Simulation summary

In experiments on Nb3Te4 (P63/m), the volume is 25.69 Å³/atom (diffraction). hexagonal niobium telluride (Nb3Te4) (No. 176) was studied in HSE06, where its volume per atom equals 25.8 Å³ per atom.
NbW2Si6 (C222) was studied in HSE12s, where its calculated electronic band gap equals 0.00 eV.